First-principles data

| formula | space group | system | measured | theory | calculated energy band gap [eV] |
|---|---|---|---|---|---|
| ZnWSi₂ | I4̄m2 | - | - | optB88-vdW | 0.00 |
| alpha-carbon tetrafluoride | - | P = 1 GPa | - | HSE06+D3 | 12.08 |
| fcc argon | Fm3̄m | - | band gap 14.19 eV (fcc) | MS1 | 9.68 |
| CdAu₃ | I4/mmm | uniaxial strain ε = +2% along [110] | - | hybrid DFT (HSE06) | 0.00 |
| Pd6Si | P4/mmm | at 4 GPa | - | r2SCAN+SOC | 0.00 |
| PtSrGe | P2₁3 | - | - | hybrid DFT (HSE06) | 0.00 |
| Ta₃ZrC₄ | Pm3̄m | - | - | TM | 0.00 |
| Ag₃GeF₇ | R3m | - | - | r2SCANh | 2.22 |
| La3CuPbSe7 | P63 | - | - | hybrid DFT (HSE06) | 1.17 |
| VTaHfN₃ | P3m1 | - | - | DFT (PBEsol) | 0.00 |
| Ni₃PdFe₃Mn | Imm2 | - | - | optPBE-vdW | 0.00 |
| PtAgCsF₆ | P312 | with the lattice vectors of RbAgPtF₆ | - | DFT (r2SCAN) | 2.45 |
| rock-salt HfN | Fm-3m | +1.2% uniaxial strain along [111] | unstrained HfN (Fm-3m): band gap 0 eV (a metal, no gap) | DFT (r2SCAN) | 0.00 |
| TiMg₆Se₈ | Fm3̄m | - | - | hybrid DFT (HSE06) | 1.77 |
| Mn₃CrTa₂ | R3̄m | 120° spin structure | - | DFT (PBEsol) | 0.00 |
| Al₂TeS | P4/mmm | with the lattice vectors of Hg₂TeS | - | DFT (LDA) | 0.00 |
| Ir₃Co | Pm3̄m | -1.2% equibiaxial strain in (001) | - | DFT (PBEsol) | 0.00 |
| WSBr₂I₂ | P1 | - | - | M05-2X | 4.06 |
| LaYAl2O6 | P4/mmm | - | - | evGW@r2SCAN | 5.46 |
| Rh₄La₃Ge₄ | Immm | - | - | DFT (PBEsol) | 0.00 |
| Sn₂InPd₃ | P6/mmm | with the lattice vectors of Ni₃InSn₂ | - | r2SCAN-L | 0.00 |
| AgAuLu | I4mm | - | - | DFT (r2SCAN) | 0.00 |
| Cu₄PbSrO₆ | C2/m | under uniaxial strain of -4.5% in the [100] direction, other dimensions fixed | - | hybrid DFT (HSE06) | 0.00 |
| CrTi₂ | I4/mmm | +3% (001) biaxial strain, out-of-plane dimension fixed | - | DFT (LDA) | 0.00 |
| Al₅Pt₂Ir₃ | P4/mmm | - | - | DFT (LDA) | 0.00 |
| MnLaP₂ | R3̄m | with the lattice vectors of LaTiP₂ | - | hybrid DFT (HSE06) | 0.00 |
| Sn2TeO6 | P-31m | - | - | DFT (LDA) | 1.95 |
| K6AsBi | P-6m2 | +0.5% biaxial strain in the (10-10) plane | - | hybrid DFT (HSE06) | 0.49 |
| SnPb₃S₂Se₂ | Pmm2 | - | - | SOGGA | 0.00 |
| Cs2HfBr5I | I4mm | +2% biaxial strain in the (110) plane | - | sX-LDA | 3.29 |
| Ga₂Ca₆O | Fm3̄m | - | - | DFT (PBEsol) | 0.00 |
| C₄H₄TlI₃N₂ | P1̄ | uniaxial strain ε = +1.5% along [010] | - | DFT (LDA) | 1.78 |